First-principles data

HfSnTe3S (Pm), +1.5% shear strain between [010] and [100] by rev-vdW-DF2 => calculated band gap 0.00 eV
cubic SrTiO3 (Pm-3m) by r²SCAN+rVV10 => shear modulus (Hill average) 125.2 GPa, Young's modulus (Hill average) 309.0 GPa, elastic constant C11 363.7 GPa, elastic constant C12 109.2 GPa, elastic constant C44 123.8 GPa [measured: shear modulus = 112.8 GPa (pulse-echo ultrasonics at ambient conditions), Young's modulus = 285 GPa, C11 = 315.6 GPa (cubic, single crystal, 298 K), C12 = 102.5 GPa (single crystal, 293 K, ultrasonic), C44 = 120.8 GPa (cubic perovskite, single crystal, 295 K, resonant ultrasound spectroscopy)]
wurtzite magnesium telluride (P6_3mc), -3% equibiaxial strain in (10-10) by PBE => lattice constant c 7.274 Å, density 3.774 g/cm³, mean distance to the nearest neighbour 2.786 Å, shortest distance from Te to its first shell of neighbours 2.786 Å, longest distance from Te to its first shell of neighbours 2.810 Å, strain normal to the (10-10) plane 3.064 % [measured: unstrained MgTe (P63mc): a = 4.54, c = 7.395 Å; unstrained MgTe (wurtzite, P63mc): density = 3.85 g/cm³]
G-phase Mg6Ni16Si7 by PBE => magnetic moment 0.00 μB/atom
demicheleite-(Cl) (bismuth sulfochloride), -3% [010] uniaxial strain by PBE+D3(BJ) => lattice constant a 7.808 Å, lattice constant b 3.868 Å, lattice constant c 9.914 Å, density 6.134 g/cm³, mean distance to the nearest neighbour 2.737 Å, shortest distance from Bi to its first shell of neighbours 2.645 Å [measured: BiSCl (Pnma): a = 7.75, b = 3.994, c = 9.976 Å (powder X-ray diffraction, on the paper's own axes); unstrained BiSCl (Pnma): density = 6.04 g/cm³ (298 K, X-ray)]
orthorhombic gallium vanadate (GaVO4) (Cmmm) by PBE => calculated band gap 0.43 eV
trigonal Rb2PtC2 (P-3m1) by HSEsol => calculated band gap 1.70 eV
tetragonal ordered PbZr0.5Ti0.5O3 (P4mm) by PBE => lowest optical phonon at the zone centre (negative if imaginary) 46.30 cm⁻¹, mean electronic relative permittivity 6.171, long-wavelength refractive index (mean over directions) 2.484, birefringence (extraordinary less ordinary index) -0.086 [measured: PbZr0.5Ti0.5O3 (alloy, P4mm): refractive index = 2.54 (film, ellipsometry at 633 nm); PbZr0.5Ti0.5O3 (perovskite, P4mm): electronic permittivity = 5.64 (film, spectroscopic ellipsometry)]